Calculated properties

| Compound | Symmetry | Case | Method | Calculated band-gap energy [eV] | experimental value |
|---|---|---|---|---|---|
| ScCuS2 | P3m1 | - | DFT-r2SCAN | 1.1 | band gap = 2.05 eV (powder, diffuse reflection spectroscopy) |
| WMoS<sub>4</sub> | Cm, #8 | - | HSE06+D3(BJ) | 1.3 | WMoS4 (alloy, P63/mmc): band gap = 1.4 eV (photoluminescence at ambient conditions) |
| RbNaZn<sub>2</sub>Bi<sub>2</sub> | P-3m1, #164 | - | DFT-HSE06 | 0.0 | - |
| pyrochlore lutetium titanate | Fd-3m, #227 | pressure: 4.5 GPa | HSEsol | 4.3 | - |
| LaCu<sub>2</sub>Ga | R-3m, #166 | - | r2SCAN-L | 0.0 | - |
| ScZr<sub>3</sub>Sn<sub>2</sub> | P-4m2, #115 | - | revTPSS | 0.0 | - |
| CsRb3S2 | P-4m2 | - | HSEsol | 2.8 | - |
| HfGeP | P4/nmm | - | HISS | 0.0 | - |
| rutile tin dioxide | - | uniaxial [001] strain of +3.6%, laterally clamped | QSGW | 3.3 | unstrained SnO2 (P42/mnm): band gap = 3.6 eV (300 K, optical) |
| L12 Ni<sub>3</sub>Ge | Pm-3m, #221 | -0.8% uniaxial strain parallel to [111] | DFT (LDA) | 0.0 | - |
| SrBi<sub>2</sub>O<sub>4</sub> | R-3m, #166 | uniaxial [11-20] strain of +4.5%, laterally clamped | evGW0@r2SCAN | 3.3 | - |
| AuAlSe<sub>2</sub> | Pccm, #49 | - | DD-RSH-CAM | 3.0 | - |
| AlCu3 | P4/mmm | - | DFT-HSE06 | 0.0 | - |
| C2H3AgClN | P21/m | at 1.5 GPa | rVV10 | 3.0 | - |
| C<sub>2</sub>Si<sub>3</sub> | R3m, #160 | - | HISS | 0.0 | - |
| HfV<sub>2</sub>Ga<sub>4</sub> | I4/mmm, #139 | - | rSCAN | 0.0 | band gap = 0 eV (a metal, no gap) |